Crystal & Symmetry & Case & Functional & Remark & Result & observed \\
\hline
antiperovskite Ti₃AlN & - & neutral vacancy on the aluminum sublattice, aluminum chemical potential at its upper limit & DFT-r2SCAN & - & defect formation energy (no ionic relaxation) 3.01 eV; change in total magnetization 0.0 μ_B & - \\
LaV₃O₉ & P2₁/m & vanadium-on-lanthanum antisite & r2SCAN with HSE06 band edges & further charges may be stable & N_unpaired (q = +2) 0.00; N_unpaired (q = +1) 1; N_unpaired (q = -1) 3 & - \\
InTe & C2/m & - & r2SCAN+rVV10 & - & average volume per atom 35.5 Å^3/atom & InTe (Fm-3m): volume = 29.22 Å³/atom (diffraction) \\
PdGeSeS2 & C2/m & S vacancy, site 4i at 0.13 0 0.96 & r2SCAN+rVV10 with HSE06 band edges & - & FWHM at 300 K of the luminescence from hole capture by a centre of charge -1 0.27 eV & - \\
Dy₂CoGe₂(001) & C2/m & terminated by Dy over Ge & DFT-r2SCAN & - & work function φ 3.28 eV & - \\
rutile germanium dioxide & - & migration of the sodium interstitial, q=+1 & RPA+ on HSE06's orbitals & this method missed its lab check & migration energy E_m parallel to [0 0 1] 0.22 eV & - \\
P-copper(I) tetrathiomolybdate & - & magnesium substituting for copper & DFT-HSE06 & further charges may be stable & (0/+1) level relative to the valence band maximum 1.04 eV; (0/+1) level's depth below the conduction band minimum 0.79 eV & - \\
In₂TeSe₄(110) & I4/m & terminated by half a layer of Te over Se & r2SCAN+rVV10 & - & direction-averaged surface stress (tensile positive) 0.0 N/m & - \\